DFT results

When marcasite FeS2 (Pnnm) is calculated with DFT (r2SCAN), the lattice constant a is 4.428 Å, the lattice parameter b is 5.401 Å and the c lattice constant is 3.380 Å. Measurements on it find a = 4.445, b = 5.425, c = 3.386 Å (diffraction, on the paper's own axes).
When Tl2PdClBr3 (Amm2) is calculated with DFT (r2SCAN), the formation enthalpy is -0.90 eV per atom.
We ran SevenNet-0 (machine-learned potential) on Sn_Al in ordered In₀.₂₅Ga₀.₅Al₀.₂₅P (I4̄) (sublattice concentration 1/5) and found that its substitution energy E_sub is 1.23 eV.
When Ag substituting for Cu in VAu6Cu (Pmmm) (1 in 4) is calculated with DFT (PBEsol), the density of electronic states g(E) within roughly 0.4 eV on either side of the Fermi level is 0.708 states/eV per atom, the net spin magnetization integrated over the cell is 0.000 μB and the largest single-site spin moment (m_max) is 2.486 μB.